Q: What does SCAN+rVV10 give for CaMnSe2O8 [C2/m]?
A: The calculated Eg is 1.58 eV.

Task: estimate the r2SCAN+D3(BJ) result for Ca3 Cu2 Mg1 [P4/mmm, tetragonal] (+0.5% biaxial strain in the (100) plane).
Answer: calculated Eg 0.00 eV

Q: What does M06 give for Al2 C1 O1 [R-3m, rhombohedral] (+1% biaxial strain in the (11-20) plane)?
A: The calculated Eg is 2.53 eV.

Task: estimate the sX-LDA result for Ba2SrAl2As4 [C2/m].
Answer: calculated Eg 0.49 eV

Task: estimate the MGGAC result for F6 Mo1 Pb1 [R-3, rhombohedral].
Answer: calculated Eg 0.00 eV

Q: What does HSE06 give for Ge1 Pd1 Pt1 [P63mc, hexagonal]?
A: The calculated Eg is 0.00 eV.

Task: estimate the HSE06 result for Ca1 O4 Sn1 Sr1 [Pmc21, orthorhombic].
Answer: calculated Eg 4.38 eV

Task: estimate the HISS result for Se5 Sn4 Sr1 [Immm, orthorhombic] (-3% uniaxial strain along [010]).
Answer: calculated Eg 0.43 eV

Q: What does HSE06 give for B1 P1 Ti2 [P63/mmc, hexagonal]?
A: The calculated Eg is 0.00 eV.

Q: What does r2SCAN give for Al1 Si2 Y2 [Immm, orthorhombic] (-1% biaxial strain in the (001) plane)?
A: The calculated Eg is 0.00 eV.

Task: estimate the HSE06 result for SrYAu2Ga2 [P-3m1].
Answer: calculated Eg 0.00 eV

Task: estimate the HLE17 result for S1 Se1 Sn4 Te2 [R3m, rhombohedral].
Answer: calculated Eg 0.68 eV

Task: estimate the DD-RSH-CAM result for Al1 As2 In5 P4 [P3m1, trigonal] (+2.4% biaxial strain in the (0001) plane).
Answer: calculated Eg 1.13 eV

Task: estimate the HISS+SOC result for ordered CdSe0.5Te0.5 [P4/mmm, tetragonal].
Answer: calculated Eg 0.00 eV

Q: What does DSH give for Zn2STe [C2]?
A: The calculated Eg is 2.23 eV.
As measured, ZnS0.5Te0.5 (alloy) has a band gap of 2.36 eV.

Task: estimate the rev-vdW-DF2 result for Br1 H1 O1 Rb2 [P21/m, monoclinic] (-1% uniaxial strain along [001]).
Answer: calculated Eg 3.33 eV

Task: estimate the r2SCAN result for F3 N1 Sr3 [Pm-3m, cubic].
Answer: calculated Eg 1.50 eV

Q: What does MS-B86bl give for C1 Mn3 Zn1 [Pm-3m, cubic] (+2.4% biaxial strain in the (110) plane, other dimensions held)?
A: The calculated Eg is 0.00 eV.

Task: estimate the HSE03 result for As1 Nb1 P3 Ta3 [Cm, monoclinic].
Answer: calculated Eg 0.00 eV

Task: estimate the HSE06 result for Cl6 S1 Tl2 [Fm-3m, cubic].
Answer: calculated Eg 2.71 eV

Q: What does GAM give for Ag3 Ca2 In1 [Cm, monoclinic]?
A: The calculated Eg is 0.00 eV.

Task: estimate the WC result for Na3CdF6 [R3].
Answer: calculated Eg 0.00 eV

Task: estimate the HSE06 result for Cl1 Tl1 [Cmcm, orthorhombic].
Answer: calculated Eg 3.05 eV
In experiments on Cl1 Tl1 (Pm-3m), the band gap is 3.2 eV (single crystal, luminescence excitation spectra).

Q: What does r2SCAN give for antifluorite Mg2Ge?
A: The calculated Eg is 0.44 eV.
Experimentally, it has a band gap of 0.57 eV (0 K, indirect).

Task: estimate the evGW0@r2SCAN result for O4 Sn2 Ti1 [P-3m1, trigonal].
Answer: calculated Eg 2.78 eV
In the lab, O4 Sn2 Ti1 (P42/mbc) shows a band gap of 1.5 eV (powder, surface photovoltage spectroscopy).

Q: What does HSE06 give for Ca1 P4 Pd2 [I4/mmm, tetragonal]?
A: The calculated Eg is 0.00 eV.

Q: What does HSE06 give for Ga2 S1 Se1 Te2 Zn1 [P1, triclinic] (+0.8% biaxial strain in the (100) plane)?
A: The calculated Eg is 1.75 eV.

Task: estimate the HSE06 result for Rb2SICl3Br2 [Fmm2].
Answer: calculated Eg 2.14 eV

Q: What does evGW0@r2SCAN give for BiCuO2 [P63/mmc] (on the lattice of YCuO2)?
A: The calculated Eg is 0.89 eV.

Task: estimate the PBEsol+D3(BJ) result for In1 Mg2 [Immm, orthorhombic].
Answer: calculated Eg 0.00 eV
Experimentally, In1 Mg2 (P-62m) has a band gap of 0 eV (a metal, no gap).

Task: estimate the evGW0@r2SCAN result for Zn4Se3Te [Cm].
Answer: calculated Eg 2.31 eV

Q: What does r2SCAN give for YScAg4 [C2/m] (+1.5% biaxial strain in the (010) plane)?
A: The calculated Eg is 0.00 eV.